{"formula": "B2 CoAl", "case": "(110) facet, 11.9 Å film", "xc": "DFT-LDA", "mean nearest-neighbour distance [angstrom]": 2.389, "separation of the film's two opposite outermost atomic planes [angstrom]": 10.11, "shortest nearest-neighbor distance [angstrom]": 2.343}
{"formula": "MgCdSn2O6", "sg": "#146", "case": "neutral interstitial Li atom (Li(i)), 40-atom cell, from the pure elements", "xc": "MACE-MPA-0 (machine-learned potential)", "formation energy [eV]": -1.24}
{"formula": "Ba3Pd6P3Sb2As", "sg": "#8", "xc": "DFT (PBEsol)", "calculated density [g cm⁻³]": 7.374, "mean nearest-neighbour distance [angstrom]": 2.649, "lattice constant a [angstrom]": 13.27, "b-axis length [angstrom]": 6.114, "unit cell dimension c [angstrom]": 8.472, "interaxial angle β in the conventional cell [°]": 106.7}
{"formula": "WC-type MoC", "case": "(11-20) facet, 5.8 Å film", "xc": "DFT (PBEsol)", "electron work function [eV]": 4.33, "experiment": "MoC (phase not stated): work function = 3.8 eV"}
{"formula": "In2SeS", "sg": "#160", "case": "sheet, 2 layers", "xc": "rVV10", "hole effective mass (harmonic mean over directions) [m_0]": 2.635}
{"formula": "tetragonal CsO2", "xc": "DFT (PBEsol)", "remark": "doubtful", "density of electronic states g(E) within roughly 0.4 eV on either side of the Fermi level [states/eV per atom]": 1.282}
{"formula": "Mg2ZnO3", "sg": "P-6m2", "case": "Cu substituting for Mg (site 2 of 3), 8.33% Cu", "xc": "DFT (r2SCAN)", "lattice constant a [angstrom]": 3.486, "unit cell dimension c [angstrom]": 12.64, "mean dopant-site bond length (CN = 5) [angstrom]": 2.058, "ΔV_atom/V_atom [%]": 0.017}
{"formula": "gamma-InSe", "sg": "#160", "case": "sheet, 2 layers", "xc": "PBE+D3(BJ)", "E_vac − E_CBM [eV]": 4.59, "experiment": "InSe (layered, R3m): electron affinity = 4.45 eV (few layers)"}
{"formula": "NiSiAs", "sg": "#216", "xc": "DFT-LDA", "V/N [Å³ per atom]": 14.5}
{"formula": "RbKZn2F6", "sg": "#225", "xc": "r²SCAN+D3(BJ)", "conduction-band effective mass [m_0]": 0.45}
{"formula": "CdZnS2", "sg": "R3m", "case": "(11-20) surface, 5.9 Å film", "xc": "DFT (PBEsol)", "E_vac − E_CBM [eV]": 3.90}
{"formula": "TiCrC2", "sg": "#166", "xc": "DFT (PBEsol)", "lattice constant a [angstrom]": 2.929, "unit cell dimension c [angstrom]": 14.42, "calculated density [g cm⁻³]": 5.758, "mean nearest-neighbour distance [angstrom]": 2.057, "shortest nearest-neighbor distance [angstrom]": 2.038}
{"formula": "Sc4AlN5", "sg": "#71", "case": "(010) facet, 8.9 Å film", "xc": "DFT (PBEsol)", "E_vac − E_CBM [eV]": 3.45}
{"formula": "Pb2SSe", "sg": "#166", "case": "(11-20) facet, 6.5 Å film", "xc": "DFT (PBEsol)", "remark": "doubtful: it includes the strain energy of another functional's geometry", "surface energy [J/m²]": 0.71}
{"formula": "TaSbNbVO10", "sg": "#6", "xc": "DFT (PBEsol)", "remark": "doubtful: the cell and its end members may not have kept one structure", "excess enthalpy over a mechanical mixture of Pm Ta2NbVO10 and Pm Sb2NbVO10 [meV/atom]": 2.203}
{"formula": "RbKSn2O3", "sg": "#166", "xc": "DFT (PBE)", "Debye temperature from elastic wave velocities [K]": 239.9}